First-principles data

| Crystal | Space group | Case | Functional | Remark | Volume per atom [Å³/atom] | experimental value |
|---|---|---|---|---|---|---|
| Fe3Ni5 | R-3m | -0.8% biaxial strain in the (0001) plane | PET-OMat-S (machine-learned potential) | - | 11.0 | - |
| MgSc2N | P6_3/mmc | +3% (0001) biaxial strain | DFT-r2SCAN | - | 18.8 | - |
| GeSi5 | P3m1 | +1.2% strain applied along the [11-20] axis | GFN1-xTB (tight binding) | - | 22.5 | - |
| Ba2ScAgO4 | P4/mmm | - | DFT-r2SCAN | - | 17.9 | - |
| α-tetrafluoromethane | C2/c | pressurized to 1.5 GPa | r²SCAN+D3(BJ) | doubtful: two programs disagree under rVV10 | 11.1 | CF4 (C2/c) at ambient pressure: volume 13.32 Å³/atom (diffraction) |
| YbFCl | P4/nmm | pressurized to 12 GPa | DFT-r2SCAN | doubtful: two programs disagree under PBEsol | 14.0 | - |
| PtCuPTe2 | Cmc2_1 | -1% (100) biaxial strain | DFT-PBEsol | - | 20.9 | - |
| InTaO4 (indium tantalate) | P1 | - | DFT-r2SCAN | - | 12.2 | InTaO4 (P2/c): volume 11.98 Å³/atom (diffraction) |